crystal & space group & system & functional & remark & result & measured \\
\hline
W2AgRh & Pmm2 & - & HSE06 & without LO-TO splitting & top optical phonon 226 cm⁻¹ & - \\
BaH$_2$Pt & R$\bar{3}$m & - & DSH & - & calculated smallest direct gap 2.467 eV & - \\
AlGa$_{5}$P$_{6}$ & No. 157 & - & r2SCAN & - & volume 20.3 Å³ per atom & - \\
KLi2LaP2 & P-3m1 & - & HSE06 & - & calculated band gap 1.62 eV & - \\
3R-AlCuO$_{2}$ & - & +1% biaxial strain in the (10-10) plane & r2SCAN & - & lowest optical phonon at the zone centre (negative if imaginary) 158.6 cm⁻¹; mean electronic relative permittivity 5.245; long-wavelength refractive index (mean over directions) 2.290 & unstrained AlCuO2 (R-3m): electronic permittivity = 3.6 (single crystal, along c, refractive index from interference fringes) \\
InAl$_{3}$Si$_{2}$S$_{2}$ & No. 5 & - & PBEsol & - & volume 22.7 Å³ per atom & - \\
CsCu2Cl2I & P21/m & - & HSE06 & - & energy of formation -1.10 eV per atom & - \\
NbNi & P4/mmm & - & AM05 & - & density of states within about 0.2 eV of the Fermi level 0.939 states/eV per atom; mean Fermi velocity 4.347 10⁵ m/s; Drude plasma energy (mean over directions) 6.650 eV; Drude plasma energy (in the basal plane) 6.711 eV; Drude plasma energy (along c) 6.526 eV; resistivity times mean free path, ρλ (mean over directions) 6.030 10⁻¹⁶ Ω m² & - \\